When TiNbN2 (Pmm2) is calculated with DFT (PBEsol) (remark: without LO-TO splitting), the highest zone-center phonon is 581 cm⁻¹.

When Mg5ZnO6 (Cmmm) (P = 12 GPa) is calculated with HSE06@PBE, the theoretical band gap is 5.2 eV.

As measured, CdSe (F-43m) has a band gap of 1.7 eV (zincblende, 300 K). We ran GW (G₀W₀@PBEsol) on cubic cadmium selenide (F-43m) and found that its theoretical smallest direct gap is 1.209 eV.

Measurements on unstrained InN (P63mc) find a band gap of 0.72 eV. When wurtzite indium nitride (P63mc) (shear strain of +1.2% between the [0001] and [1-100] directions) is calculated with TASK, the theoretical band gap is 0.5 eV.

We ran SevenNet-l3i5 (machine-learned potential) on TiVSiGe (Pmm2) (remark: doubtful: it relaxed to a cell whose proportions differ from the given one's by over 8%) and found that its formation energy is -0.4 eV per atom.

We ran rev-vdW-DF2 on HfSSe (P3m1) and found that its volume is 23 Å³ per atom.

When LiScS2 (R-3m) (-3% biaxial strain in the (0001) plane) is calculated with DFT (r2SCAN), the lowest optical phonon at the zone centre (negative if imaginary) is 198.3 cm⁻¹.

When Cu2SbBr (P3m1) is calculated with PET-OMat-S (machine-learned potential), the shear modulus (Hill average) is 14.51 GPa, the Young's modulus (Hill average) is 39.36 GPa, the elastic constant C11 is 49.49 GPa, the elastic constant C12 is 29.12 GPa, the elastic constant C13 is 45.03 GPa and the elastic constant C33 is 133.7 GPa.

When Al5PAs4 (I-4m2) is calculated with DFT (PBEsol) (remark: doubtful), the electron effective mass is 0.34 electron masses.

When Cr4OSe3Cl4 (Pmm2) (in the unit cell of Cr4OS3Cl4) is calculated with DFT (PBE), the density of states within about 0.4 eV of the Fermi level is 0.189 states/eV per atom, the spin polarisation near the Fermi level is 92.65 % and the largest spin moment on one atom is 3.394 μB.

When ordered Ge0.5Si0.5N (R3m) (+1% equibiaxial strain in (0001)) is calculated with MACE-MPA-0+D3(BJ) (machine-learned potential), the energy relative to the unstrained cell is 2.457 meV/atom and the mean in-plane stress, positive in tension is 3.000 GPa.

When Na2BiSbO6 (R3) (+0.5% equibiaxial strain in (0001)) is calculated with PET-OMat-S (machine-learned potential), the energy relative to the unstrained cell is 0.516 meV/atom and the mean in-plane stress, positive in tension is 1.138 GPa.

We ran DFT (PBE) on Ti5Nb (Pmm2) and found that its density of states within about 0.2 eV of the Fermi level is 1.195 states/eV per atom.

In experiments on Ba2ZrTiO6 (alloy, Pm-3m), the band gap is 3.3 eV (diffuse reflectance). When Ba2ZrTiO6 (P4/mmm) is calculated with DFT (PBEsol), the theoretical band gap is 1.8 eV.

When NbTaZr2Si4 (Pmmm) is calculated with DFT (PBEsol), the density is 7.159 g/cm³, the mean distance to the nearest neighbour is 2.635 Å, the lattice constant a is 3.714 Å, the lattice constant b is 4.714 Å, the lattice constant c is 7.534 Å and the mean distance from the Zr site to its 12 nearest neighbours is 2.888 Å.

When an atomically thin sheet of C (carbon) (uniaxial strain of +4.8% in the sheet plane, transverse to the shortest primitive vector, no Poisson relaxation) is calculated with SCAN, the ionization energy is 4.4 eV.

We ran PET-OMat-S (machine-learned potential) on D03 Fe3Ga (in the unit cell of Fe3Al) and found that its bulk modulus is 89 GPa.

When TaW (Cmmm) is calculated with DFT (r2SCAN) (remark: without LO-TO splitting), the highest zone-center phonon is 196 cm⁻¹.

When cubic perovskite potassium niobate (-2.25% equibiaxial strain in (110)) is calculated with GW (G₀W₀@PBE), the theoretical band gap is 2.3 eV.

We ran DFT (PBEsol) on SnZnO2 (P3m1) and found that its density is 6.055 g/cm³, its mean distance to the nearest neighbour is 2.062 Å, its lattice constant a is 3.296 Å, its lattice constant c is 18.90 Å and its mean distance from the Sn site to its 4 nearest neighbours is 2.336 Å.

We ran MACE-MPA-0 (machine-learned potential) on K3As5O9 (P31m) and found that its formation energy is -1.6 eV per atom.

We ran DFT (r2SCAN) on K2Mn4O9 (P42/m) and found that its largest spin moment on one atom is 2.730 μB.

When Co2AgPd (P2/m) is calculated with DFT (PBEsol), the formation energy is 0.3 eV per atom.

When a sheet of Bi3SbTe6 (+1.2% uniaxial strain along a shortest lattice vector) is calculated with DFT (PBE), the electron affinity is 4.5 eV.

We ran r²SCAN+rVV10 on cubic Laves phase CaPd2 and found that its density of states within about 0.2 eV of the Fermi level is 0.511 states/eV per atom.

When Li2OsFeN6 (R-3) (P = 16 GPa) is calculated with DFT (PBE), the theoretical band gap is 0.0 eV.

When MgCdZn2S4 (P3m1) (+0.5% equibiaxial strain in (0001)) is calculated with DFT (PBEsol), the energy relative to the unstrained cell is 0.276 meV/atom and the mean in-plane stress, positive in tension is 0.562 GPa.

We ran rev-vdW-DF2 on WMoSe2Te2 (P3m1) and found that its volume is 23 Å³ per atom.

We ran DFT (r2SCAN) on rock-salt scandium monosulfide and found that its bulk modulus is 106 GPa.

When ordered Ta0.5Nb0.5Se4 (P422) is calculated with MACE-MPA-0 (machine-learned potential), the bulk modulus is 51 GPa.

When ordered TiGa0.5Al0.5 (Pmm2) is calculated with DFT (LDA), the longest distance from Ti to its first shell of neighbours is 2.804 Å.

When Hf2ZrNbO8 (Pmm2) (-1.5% equibiaxial strain in (001)) is calculated with revTPSS (remark: doubtful), the density of states within about 0.4 eV of the Fermi level is 0.261 states/eV per atom.